Calculated properties

Q: What does PET-OMAD-S (machine-learned potential) give for the gold indium telluride AuInTe₂ (P1)?
A: The average volume per atom is 29.6 Å^3/atom.

Q: What does AM05+SOC give for the strontium magnesium hydride SrMg₂H₆ (P4/mmm)?
A: The average volume per atom is 12.7 Å^3/atom.

In the lab, unstrained MgVO3 (Cmmm) shows a volume of 13.88 Å³/atom (diffraction).
Q: What does PET-OMat-S (machine-learned potential) give for the magnesium vanadium oxide MgVO₃ (Cmcm) (+1.6% biaxial strain in the (100) plane)?
A: The average volume per atom is 14.9 Å^3/atom.

Task: estimate the SCAN+rVV10 result for IBr₃ (P1̄) (at 3 GPa).
Answer: average volume per atom 29.6 Å^3/atom

Q: What does rVV10 give for SnPbSeTe (Pmc2₁)?
A: The average volume per atom is 32.3 Å^3/atom.

Q: What does PET-OMat-S (machine-learned potential) give for the zinc cadmium telluride ZnCd₂Te₃ (P3m1)?
A: The average volume per atom is 34.1 Å^3/atom.

Task: estimate the SevenNet-l3i5 (machine-learned potential) result for the potassium tantalum niobium oxide K₃Ta₂NbO₉ (Cmmm).
Answer: average volume per atom 13.2 Å^3/atom

Task: estimate the vdW-DF-cx result for the zinc indium titanium oxide ZnIn₂TiO₆ (R3) (-3% uniaxial strain along [0001]).
Answer: average volume per atom 11.4 Å^3/atom

Task: estimate the HSE06 hybrid DFT result for Sr₄Ga₆O₁₂Te (I4̄3m).
Answer: average volume per atom 19.4 Å^3/atom

Q: What does DFT (PBEsol) give for InAl7N5P3 (Pm)?
A: The average volume per atom is 14.3 Å^3/atom.

Task: estimate the TM result for ordered AlAs₀.₅Sb₀.₅ (P3m1) (-0.5% biaxial strain in the (0001) plane).
Answer: average volume per atom 25.5 Å^3/atom

In the lab, BaHgO2 (P6322) shows a volume of 20.59 Å³/atom (diffraction).
Task: estimate the DFT (PBEsol) result for the barium mercury oxide BaHgO₂ (P6₃/mmc).
Answer: average volume per atom 23.3 Å^3/atom

When Ti2S (Pnnm) is measured, the volume is 14.72 Å³/atom (diffraction).
Q: What does mBEEF give for the titanium sulfide Ti₂S (P6₃/mmc)?
A: The average volume per atom is 15.9 Å^3/atom.

Q: What does mBEEF give for the Os-Au compound OsAu₅ (Cmmm)?
A: The average volume per atom is 16.3 Å^3/atom.

Q: What does HSE06 hybrid DFT give for the Mg-Ti-Ru-Ir compound MgTiRuIr (F4̄3m) (+1% biaxial strain in the (111) plane)?
A: The average volume per atom is 14.5 Å^3/atom.

Task: estimate the HSE06 hybrid DFT result for Fr₂Ga₂P₂O (C2/m).
Answer: average volume per atom 26.2 Å^3/atom

Experiment gives unstrained BN (F-43m) a volume of 5.91 Å³/atom (diffraction).
Q: What does rev-vdW-DF2 give for BN (boron nitride) (Fmm2) (+2% biaxial strain in the (010) plane)?
A: The average volume per atom is 9.3 Å^3/atom.

Task: estimate the DFT (PBEsol) result for CaGeF6 (R-3).
Answer: average volume per atom 15.2 Å^3/atom

Task: estimate the DFT (PBEsol) result for Zn2SnTe2Se2 (P2) (at 4 GPa).
Answer: average volume per atom 25.6 Å^3/atom

Q: What does PET-OMat-S+D3(BJ) (machine-learned potential) give for the cesium lithium mercury selenide CsLiHgSe₂ (I4̄m2)?
A: The average volume per atom is 27.9 Å^3/atom.

In experiments on BeO (P63mc), the volume is 6.90 Å³/atom (diffraction).
Task: estimate the AFQMC result for zinc-blende beryllia.
Answer: average volume per atom 6.9 Å^3/atom

Task: estimate the HSE06 hybrid DFT result for CuSnP2 (I-42d).
Answer: average volume per atom 21.2 Å^3/atom

Q: What does r2SCAN meta-GGA give for LaAlBr6 (Fm-3m)?
A: The average volume per atom is 39.7 Å^3/atom.

Task: estimate the r2SCAN meta-GGA result for the La-Sc-In compound LaSc₂In₃ (P4/mmm).
Answer: average volume per atom 25.0 Å^3/atom

Task: estimate the r2SCAN meta-GGA result for the Sc-Hf-Zr compound ScHf₃Zr₂ (P6̄2m).
Answer: average volume per atom 22.9 Å^3/atom

Task: estimate the rSCAN result for AlRh2Si (P4/mmm).
Answer: average volume per atom 13.3 Å^3/atom

Task: estimate the SOGGA result for HfTiWSn (P4mm).
Answer: average volume per atom 18.0 Å^3/atom

Task: estimate the r2SCAN meta-GGA result for Si₇C (P4̄m2) (-0.8% biaxial strain in the (110) plane).
Answer: average volume per atom 17.2 Å^3/atom

Q: What does r2SCAN meta-GGA give for PdP₂ (palladium diphosphide) (C2/c) (-0.8% uniaxial strain along [001])?
A: The average volume per atom is 16.8 Å^3/atom.

Task: estimate the r2SCAN meta-GGA result for the strontium tantalum fluoride SrTaF₇ (P2₁/m).
Answer: average volume per atom 13.1 Å^3/atom

Task: estimate the r2SCAN meta-GGA result for the Li-Ir-Cu compound Li₄IrCu (I422).
Answer: average volume per atom 15.5 Å^3/atom

Task: estimate the r2SCAN+D4 result for O (oxygen) (Cmcm) (at 6 GPa).
Answer: average volume per atom 9.6 Å^3/atom